compound	space group	functional	remark	mean atomic volume [Å³/atom]	measured
zinc blende GaSb	-	rVV10	-	30	-
tetragonal Na3SbS4	P-421c	MS2	-	23	volume 23.39 Å³/atom (diffraction)
wurtzite CdS	-	revTPSS	-	26	volume 25.12 Å³/atom (diffraction)
NaCl-type BaO	-	B3LYP	-	22	-
rutile ZnF2	P42/mnm	MS2	-	11	volume 11.56 Å³/atom (diffraction)
β-Ge3N4	-	HSE06	-	12	-
β-CoAl	-	PBE	-	12	-
orthorhombic Pd(IO3)2	Pbca	BLYP	it relaxed far from the starting structure	19	volume 14.76 Å³/atom (293 K, diffraction)
Th2Se5	Pbcn	r2SCAN+D4	-	24	volume 24.07 Å³/atom (diffraction)
Heusler Co2FeSi	-	PBE+D3	-	11	-
alpha-K2Hg3Sn2S8	-	PBE+D3	-	27	volume 27.20 Å³/atom (293 K, diffraction)
cubic NdPt2	Fd-3m	optB86b-vdW	-	19	volume 18.98 Å³/atom (diffraction)
L12 Mn3Ir	Pm-3m	BLYP	-	13	-
α-GaF3	-	MS2	-	12	volume 11.77 Å³/atom (293 K, diffraction)
A15 V3Ge	Pm-3n	PBEsol	-	13	volume 13.48 Å³/atom (diffraction)
triclinic Cs2In2(Te4O10)(TeO3)2	P-1	SCAN	-	18	volume 17.95 Å³/atom (298 K, diffraction)